DFT results

SCAN0 run on CO2 [Pbcn] finished: calculated band gap E_g = 9.40 eV
HSE06+D3(BJ) run on rhombohedral PdK₂Br₆ [R3̄, No. 148] finished: calculated band gap E_g = 1.42 eV
HSE06 run on rhombohedral Zn₂Cd₂STe₃ [R3m, No. 160] finished: calculated band gap E_g = 0.94 eV
PBEsol0 run on tetragonal Rb₂SBr₄ [I4/mmm, No. 139], under +3% shear between [100] and [001] finished: calculated band gap E_g = 3.80 eV
MS2 run on D03 Fe₃Ge, under uniaxial strain of +1% in the [111] direction finished: calculated band gap E_g = 0.00 eV
r2SCAN+D3(BJ)-ATM run on orthorhombic NbY₃O₇ [Pnma, No. 62], same cell size and shape as La₃NbO₇ finished: calculated band gap E_g = 3.34 eV
PBEsol run on cubic Ir₆NbHf [Fm3̄m, No. 225] finished: calculated band gap E_g = 0.00 eV
HSE06 run on trigonal TiMo₂Se₃Te₃ [P3m1, No. 156] finished: calculated band gap E_g = 0.00 eV
mBEEF run on cubic FeKO₃ [Pm3̄m, No. 221], ferromagnetic alignment finished: calculated band gap E_g = 0.00 eV
SG4 run on monoclinic ZnPb₃SSe₃ [Cm, No. 8] finished: calculated band gap E_g = 0.63 eV
B3LYP run on monoclinic Ta₂Mg₂O₇ [C2/m, No. 12], same cell size and shape as Mg₂V₂O₇ finished: calculated band gap E_g = 5.25 eV
r2SCAN run on trigonal Ru₂SrO₆ [P3̄1m, No. 162], under biaxial strain of +0.75% in the (112̄0) plane finished: calculated band gap E_g = 0.00 eV; vs lab value: unstrained Ru2SrO6 (P-31m): band gap = 0.4 eV (single crystal, 10 K, Ru L3 RIXS)
HLE16 run on monoclinic C₁₀H₈N₆ [P2₁, No. 4], P = 1 GPa finished: calculated band gap E_g = 3.89 eV
PBEsol+D3(BJ) run on monoclinic N₂Se₃O [Cc, No. 9] finished: calculated band gap E_g = 1.65 eV
QSGW run on CaSnSb2O8 [Cmmm] finished: calculated band gap E_g = 3.84 eV
vdW-DF-cx run on W4C3 [R-3m], on the lattice of V4C3 finished: calculated band gap E_g = 0.00 eV